Simulation summary

Ge3Si [#156], under uniaxial strain of -2.4% in the [1-100] direction; PET-OMAD-S (machine-learned potential); energy relative to the unstrained structure: 4.516 meV atom⁻¹; axial stress under uniaxial loading (tensile positive): -2.741 GPa
CdMg3O4 (cadmium magnesium oxide) [#156]; DFT-PBE; crystallographic density Dx: 3.887 g/cm^3; mean NN distance: 2.013 Å; unit-cell parameter a: 3.367 Å; lattice parameter c: 10.85 Å; mean distance between the magnesium site and the 4 closest atoms: 2.014 Å
B1 InN; DFT-r2SCAN; Poisson's ratio (Voigt–Reuss–Hill average): 0.254; longitudinal sound speed in the polycrystalline material: 6.266 km s⁻¹; transverse sound velocity vt of the polycrystalline aggregate: 3.599 km s⁻¹; ΘD (elastic): 510.5 K; vs experiment: InN (P63mc): Debye temperature 660 K (298 K)
W2MoSi6 [Fmmm], +1.6% uniaxial strain along [010]; DFT (LDA); density of states within about 0.2 eV of the Fermi energy: 0.109 states/eV per atom
CdCl2-type NiI2 [#166]; DFT (LDA) (remark: not the ground state; without LO-TO splitting); highest phonon wavenumber at q = 0 (without LO–TO splitting): 173 1/cm
Gd2Ru3Ge5 (gadolinium ruthenium germanide) [#72]; PBE+U; atomic volume: 18.1 Å³ per atom
Li2O [Fm-3m], -0.8% biaxial strain in the (111) plane; DFT-PBEsol; energy relative to the unstrained structure: 0.851 meV atom⁻¹; average in-plane stress (σxx + σyy)/2 (tensile > 0): -1.545 GPa
Ti2NbN3 (titanium niobium nitride) [#164]; SevenNet-0 (machine-learned potential); G_VRH: 101.2 GPa; modulus of elasticity (Hill average): 269.2 GPa; single-crystal elastic constant C11: 408.8 GPa; single-crystal elastic constant C12: 185.7 GPa; single-crystal elastic constant C13: 217.2 GPa; single-crystal elastic constant C33: 321.9 GPa
MoSTe [F-43m]; DFT-HSE06; theoretical band-gap energy: 0.00 eV
V2HfTa2C5 (vanadium hafnium tantalum carbide) [#71], (010) biaxial strain, ε = +1.6%; PET-OMat-S (machine-learned potential); atomic volume: 10.9 Å³ per atom
K2CrO4 (potassium chromium oxide) [#63], fixed Ag2CrO4 cell; HSEsol; theoretical smallest direct gap: 4.448 eV
wurtzite SiC, under uniaxial strain of -1.2% in the [1-100] direction; HSE06@PBE; theoretical band-gap energy: 3.08 eV; vs experiment: unstrained SiC (2H, P63mc): band gap 3.2 eV
CuAu-ordered InAlAs2, under uniaxial strain of +0.8% in the [110] direction; PET-OMAD-S (machine-learned potential); atomic volume: 25.5 Å³ per atom
Bi2S3 (bismuth sulfide) [#166], (0001) biaxial strain, ε = +0.75%; optB88-vdW; energy relative to the unstrained structure: 0.876 meV atom⁻¹; average in-plane stress (σxx + σyy)/2 (tensile > 0): 0.689 GPa
TiWCu3Ni3 [Pmm2]; PET-OMat-S (machine-learned potential); min. optical phonon freq. at Γ (imag. as negative): -100.1 1/cm
PbSi4Ge5 [I-4m2], +1% biaxial strain in the (001) plane; DFT-r2SCAN; atomic volume: 23.4 Å³ per atom
D022 Pt3V [#139], -3% [110] uniaxial strain, lateral dimensions fixed; DFT-PBE; theoretical band-gap energy: 0.00 eV
OsSi (osmium silicide) [#221]; optB88-vdW; atomic volume: 13.3 Å³ per atom; vs experiment: OsSi (P213): volume 13.22 Å³/atom (diffraction)
V2MoRu intermetallic [#225], under 3 GPa pressure; DFT-r2SCAN; atomic volume: 13.7 Å³ per atom
Pt3S2Se4 [C2/m], -1.6% uniaxial strain along [010]; rev-vdW-DF2; atomic volume: 20.1 Å³ per atom
Pt [Fm-3m]; DFT-PBE; density of states within about 0.2 eV of the Fermi energy: 1.833 states/eV per atom; ⟨vF⟩: 4.171 10⁵ m/s
Na6Cl5Br [#65], (010) biaxial strain, ε = -1%; DFT-PBE; CBM effective mass: 0.39 m₀
Sr2ZrSnO6 (strontium zirconium tin oxide) [#87], under 6 GPa pressure; DFT-r2SCAN (remark: doubtful); hole eff. mass (directional harmonic avg.): 2.367 m₀
Pb2TiSnO6 (lead titanium tin oxide) [#87], under 8 GPa pressure; PET-MAD-S 1.6 (machine-learned potential); atomic volume: 12.3 Å³ per atom
MgCuZn4O6 (magnesium copper zinc oxide) [#156], (0001) biaxial strain, ε = +1.5%; DFT-PBE (remark: doubtful); spin polarisation in the vicinity of the Fermi level: -34.41 %
CoCu3Al3 intermetallic [#44]; MACE-MPA-0 (machine-learned potential); compression modulus: 120 GPa
CuWO4 (copper tungsten oxide) [#2], (010) biaxial strain, ε = +1.5%; DFT-PBE; unit-cell parameter a: 4.926 Å; b lattice parameter: 4.898 Å; lattice parameter c: 6.145 Å; crystallographic density Dx: 7.117 g/cm^3; mean NN distance: 1.873 Å; shortest Cu–X distance (X in the first shell): 1.930 Å; vs experiment: CuWO4 (triclinic cuproscheelite, P-1): a = 4.709, b = 5.845, c = 4.884 Å (powder x-ray diffraction, on the paper's own axes); unstrained CuWO4 (P-1): density 7.5 g/cm³ (298 K)
Hg5S3SeTe [R3m], -4.5% biaxial strain in the (0001) plane; DFT-PBEsol; energy relative to the unstrained structure: 29.82 meV atom⁻¹; average in-plane stress (σxx + σyy)/2 (tensile > 0): -3.742 GPa
LaCu2 intermetallic [#191]; DFT-r2SCAN; crystallographic density Dx: 7.139 g/cm^3; mean NN distance: 2.702 Å; unit-cell parameter a: 4.296 Å; lattice parameter c: 3.871 Å; mean distance between the copper site and the 3 closest atoms: 2.480 Å; vs experiment: a = 4.345, c = 3.819 Å (diffraction)
CuBaH3 (copper barium hydride) [#221]; DFT-PBEsol; enthalpy of formation: -0.35 eV atom⁻¹
HfVSe4 (hafnium vanadium selenide) [#164], (0001) biaxial strain, ε = -2%; PBE+D3(BJ); lattice strain perpendicular to the (0001) planes: 1.138 %
SnSSe [#24]; PBE+D3(BJ); atomic volume: 28.3 Å³ per atom